First-principles data

| formula | symmetry | case | method | remark | result | measured |
|---|---|---|---|---|---|---|
| Li3TaNb2O9 | Cmmm, No. 65 | - | DFT (PBEsol) | doubtful | hole mass (harmonic mean over directions) 1.612 m_e | - |
| ordered GeTe0.75Se0.25 | Pm-3m, No. 221 | - | DFT (PBEsol) | - | volume 24.7 Å³/atom | - |
| MnCoPt2 | Pmmm | - | DFT (PBEsol) | - | longest distance from Co to its first shell of neighbours 2.700 Å | - |
| ordered W0.25Mo0.75Se0.25Te1.75 | Pm, No. 6 | (001) plane strained biaxially by +2.4%, remaining dimensions unchanged | vdW-DF2 | - | density of states within about 0.4 eV of the Fermi level 0.387 states/eV per atom | - |
| MgCd2PbO4 | Amm2, No. 38 | - | PBEsol+D3 | doubtful: it includes the strain energy of another functional's geometry | formation energy -1.35 eV/atom | - |
| WMoO6 | P4/n | -2.25% uniaxial strain along [100] | vdW-DF-cx | - | computed smallest direct gap 0.774 eV | - |
| MnFe2Si | Fm-3m | -1.2% uniaxial strain along [111] | DFT (PBEsol) | - | lattice constant a 5.508 Å; density 7.741 g/cm³; mean distance to the nearest neighbour 2.360 Å; shortest distance from Mn to its first shell of neighbours 2.365 Å; longest distance from Mn to its first shell of neighbours 2.392 Å; mean transverse strain 0.261 % | unstrained MnFe2Si (Fm-3m): a = 5.671 Å (experiment) |
| CuAlTe2 | I-42d | -1.2% uniaxial strain along [110] | DFT (PBE) | - | mean transverse strain 0.339 % | - |